compound; space group; theory; remark; result; measured
MoO₆PdRu; P1̄; r²SCAN; the magnetic order is undecided; "largest atomic moment 1.03 μB; magnetisation 0.11 T; size of the spin polarisation at Fermi level 99 %; lead of parallel spins over the best other order -3 meV per magnetic atom"; -
NbCrP3; P21/m; r2SCAN+rVV10; -; "largest atomic moment 2.50 μB; magnetisation 0.00 T; size of the spin polarisation at Fermi level 0.00 %; lead of parallel spins over the best other order -145 meV per magnetic atom"; -
AlBMn; Cmcm; r²SCAN; -; "largest atomic moment 2.37 μB; magnetisation 0.00 T; size of the spin polarisation at Fermi level 0.00 %; lead of parallel spins over the best other order -97 meV per magnetic atom"; -
Ca₂MnNb₂NiO₁₂Sr₂; Cc; r²SCAN; -; "largest atomic moment 2.46 μB; magnetisation 0.00 T; lead of parallel spins over the best other order -2 meV per magnetic atom"; -
InMoO3; P-1; r²SCAN; -; "largest atomic moment 1.17 μB; magnetisation 0.00 T; lead of parallel spins over the best other order -289 meV per magnetic atom"; -
AcMnN₂; P1; r²SCAN; -; "largest atomic moment 3.21 μB; magnetisation 0.00 T"; -
La7Mo7O30; R-3; r2SCAN+U; the magnetic order is undecided; "largest atomic moment 1.67 μB; magnetisation 0.06 T; lead of parallel spins over the best other order 0.0 meV per magnetic atom"; -
BiIrMgNaO₆; R3; HSE06; -; "largest atomic moment 1.14 μB; magnetisation 0.00 T; lead of parallel spins over the best other order -51.5 meV per magnetic atom"; -
Ga₂Mn₂Th; I4/mmm; r²SCAN; -; "largest atomic moment 3.71 μB; magnetisation 0.00 T; size of the spin polarisation at Fermi level 0.00 %; lead of parallel spins over the best other order -161 meV per magnetic atom"; -
high-temperature trivanadium pentoxide; C2/c; r2SCAN+U; -; "largest atomic moment 1.39 μB; magnetisation 0.71 T; size of the spin polarisation at Fermi level 100 %; lead of parallel spins over the best other order 19 meV per magnetic atom"; V3O5 (P2/c): ordered moment = 0.67 μB (for V, 1.5 K, neutron powder diffraction)
FeLiO₆Si₂; I4̄2d; r2SCAN+U; the magnetic order is undecided; "largest atomic moment 3.82 μB; magnetisation 0.00 T; lead of parallel spins over the best other order 0.0 meV per magnetic atom"; -
MnNTi; P4/nmm; r²SCAN; -; "largest atomic moment 2.97 μB; magnetisation 0.00 T; size of the spin polarisation at Fermi level 0.00 %; lead of parallel spins over the best other order -80.1 meV per magnetic atom"; -
CuMnP₂Zn; Pnma; r2SCAN+rVV10; -; "largest atomic moment 3.99 μB; magnetisation 0.62 T; size of the spin polarisation at Fermi level 76 %; lead of parallel spins over the best other order 38 meV per magnetic atom"; -
B₃Co₄Ni₃; P6₃mc; r²SCAN; the magnetic order is undecided; "largest atomic moment 1.36 μB; magnetisation 0.00 T; size of the spin polarisation at Fermi level 0.00 %; lead of parallel spins over the best other order -1 meV per magnetic atom"; -
SrNb; Pbcm; r²SCAN; the magnetic order is undecided; "largest atomic moment 0.07 μB; magnetisation 0.00 T; size of the spin polarisation at Fermi level 4 %"; -
NiFeHTeO6; P21; r2SCAN+U; -; "largest atomic moment 3.97 μB; lead of parallel spins over the best other order -62 meV per magnetic atom"; -
Mo₂O₅Sr₂; C2/m; r²SCAN; -; "largest atomic moment 0.83 μB; magnetisation 0.00 T; size of the spin polarisation at Fermi level 0.00 %"; -
Ni₂O₅S; I4₁/amd; r2SCAN+U; -; "largest atomic moment 1.69 μB; magnetisation 0.00 T; lead of parallel spins over the best other order -2 meV per magnetic atom"; -
BCoNb; Pnma; r²SCAN; the magnetic order is undecided; "largest atomic moment 0.33 μB; magnetisation 0.13 T; size of the spin polarisation at Fermi level 12 %; lead of parallel spins over the best other order 1 meV per magnetic atom"; -
InCrBr7; P-1; r2SCAN+U+rVV10; the magnetic order is undecided; "largest atomic moment 2.92 μB; magnetisation 0.13 T; lead of parallel spins over the best other order 0.0 meV per magnetic atom"; -
F₂Ni₁₄O₁₃; P3̄m1; r2SCAN+U+rVV10; -; "largest atomic moment 1.69 μB; magnetisation 0.00 T; lead of parallel spins over the best other order -104 meV per magnetic atom"; -
Ce3EuErN5; R-3m; r²SCAN; "4f moments left out; the magnetic order is undecided"; "largest atomic moment 6.52 μB; magnetisation 0.61 T; size of the spin polarisation at Fermi level 75 %; lead of parallel spins over the best other order 0.0 meV per magnetic atom"; -
IrO₇Ru₂; P2₁2₁2; r2SCAN+rVV10; -; "largest atomic moment 0.91 μB; magnetisation 0.00 T; size of the spin polarisation at Fermi level 0.00 %"; -
RhS₃V; P2₁/m; r2SCAN+rVV10; -; "largest atomic moment 1.51 μB; magnetisation 0.00 T; lead of parallel spins over the best other order -73.4 meV per magnetic atom"; -
Cr₂O₆U; P4₂/mnm; r2SCAN+U; -; "largest atomic moment 2.42 μB; magnetisation 0.68 T; lead of parallel spins over the best other order 5 meV per magnetic atom"; -
hulsite (BFe₃O₅); -; r2SCAN+U; the magnetic order is undecided; "largest atomic moment 4.01 μB; magnetisation 0.00 T; lead of parallel spins over the best other order -51 meV per magnetic atom"; BFe3O5 (low-temperature charge-ordered ludwigite, doubled c, Pnma): ordered moment = 3.9 μB (for Fe, 10 K, neutron powder diffraction)
CrCu₃Fe₃O₁₅Sc₅; P31m; r2SCAN+U+rVV10; -; "largest atomic moment 3.77 μB; magnetisation 0.00 T; lead of parallel spins over the best other order -189 meV per magnetic atom"; -
CoMo₈W₇; Pm3̄m; r²SCAN; -; "largest atomic moment 2.05 μB; magnetisation 0.00 T; size of the spin polarisation at Fermi level 0.00 %; lead of parallel spins over the best other order -37 meV per magnetic atom"; -
O₁₂Sc₆Tc; R3̄; r²SCAN; the magnetic order is undecided; "largest atomic moment 0.55 μB; magnetisation 0.00 T; lead of parallel spins over the best other order -0.6 meV per magnetic atom"; -
Li2V(PO4)F2; Pna21; r2SCAN+U; the magnetic order is undecided; "largest atomic moment 1.50 μB; magnetisation 0.22 T; lead of parallel spins over the best other order 0.0 meV per magnetic atom"; -
vanadium dioxide(M); -; r2SCAN+U; -; "largest atomic moment 0.82 μB; magnetisation 0.39 T; lead of parallel spins over the best other order 17 meV per magnetic atom"; -
Ta3Fe2Si; Pm; r²SCAN; -; "largest atomic moment 2.40 μB; magnetisation 0.01 T; size of the spin polarisation at Fermi level 1 %; lead of parallel spins over the best other order -25 meV per magnetic atom"; -